DFT results

CaF4Mn [I4/mcm], +2.4% biaxial strain in (001), no Poisson relaxation by SevenNet-l3i5 (machine-learned potential) (remark: without LO-TO splitting) -> top zone-centre optical mode 411 cm-1
villiaumite (FNa), biaxial ε_∥ = -1%, (001) plane by PBE -> atomic volume 13 Å3/atom; vs lab value: unstrained FNa (Fm-3m): volume = 12.44 Å³/atom (303 K, diffraction)
rock-salt PbTe [Fm-3m] by revTPSS -> bulk modulus 43 GPa; vs lab value: bulk modulus = 38.9 GPa (6-coordinated)
Cu2MgO4 [I41/a], at 1.5 GPa by PBE -> atomic volume 10 Å3/atom
MgZn2O3 [Cc] by PBE -> heat of formation -1.8 eV/atom
CoPd3 [P63/mmc], on the lattice of CoNi3 by SCAN -> magnetization M 0.8 μB per atom; vs lab value: unstrained CoPd3 (phase not stated): saturation moment per atom = 0.84 μB
MnS [R-3m] by PBE -> atomic volume 17 Å3/atom; vs lab value: MnS (F-43m): volume = 21.95 Å³/atom (diffraction)
2H-I2Pb, biaxial ε_∥ = -1.2%, (0001) plane by HSE06@PBE -> calculated direct band gap 2.802 eV; vs lab value: unstrained I2Pb (hexagonal, P-3m1): band gap = 2.3 eV (300 K, direct)
Se3W [Pm-3m] by PBEsol (remark: without LO-TO splitting) -> top zone-centre optical mode 246 cm-1
S2W [Pmn21] by LDA -> DOS within ~0.4 eV of E_F 0.298 states/eV per atom
Br3Cs2I3Zr [R3m], +3% biaxial strain in (0001), no Poisson relaxation by MACE-MPA-0 (machine-learned potential) -> E(ε) − E(0) 3.535 meV/atom, mean in-plane stress σ_∥ (positive = tensile) 0.379 GPa
F2IRb [R-3m] by SevenNet-0 (machine-learned potential) -> heat of formation -1.8 eV/atom
F6TaZr [Fm-3m] by r²SCAN -> atomic volume 18 Å3/atom
Ag6BiSbSe6 [R3], +4.5% shear strain between [11-20] and [1-100] by TPSS -> electron effective mass m* 0.45 m_0
HfO6Sr2Zr [P4/mcc] by MACE-MPA-0 (machine-learned potential) -> heat of formation -3.5 eV/atom
Al3As8B5 [Cm], biaxial ε_∥ = +2%, (010) plane by r²SCAN -> calculated band-gap energy 0.0 eV
Ge4SSe7 [C2], +1.5% biaxial strain in the (010) plane, other dimensions held by PBE (remark: doubtful) -> hole eff. mass (directional harmonic avg.) 0.560 m_0
CuNi [C2/m] by r²SCAN (remark: doubtful) -> DOS within ~0.2 eV of E_F 1.031 states/eV per atom
HfO8Ti2Zr [C222] by r²SCAN -> length of lattice vector a 5.507 Å, cell length b 10.11 Å, lattice constant c 5.507 Å, volumetric mass density 5.344 g cm⁻³, average nearest-neighbour interatomic distance 1.985 Å
O4SiZr [Cmmm] by WC (remark: without LO-TO splitting) -> top zone-centre optical mode 837 cm-1; vs lab value: O4SiZr (zircon, tetragonal, I41/amd): highest zone-centre phonon = 1008 cm⁻¹ (Raman spectroscopy)
cubic LaAlO3 [Pm-3m] by PW91 -> calculated band-gap energy 3.5 eV; vs lab value: LaAlO3 (amorphous): band gap = 5.6 eV
Ge2MoSi2W [Amm2], biaxial ε_∥ = +3%, (001) plane by PET-OMAD-S (machine-learned potential) -> atomic volume 15 Å3/atom
wurtzite InSb [P63mc], +0.75% [1-100] uniaxial strain by PBEsol -> calculated band-gap energy 0.0 eV; vs lab value: unstrained InSb (zincblende, F-43m): band gap = 0.17 eV (300 K)
Ti2PbSnO6 [R-3] by PBE -> calculated direct band gap 2.094 eV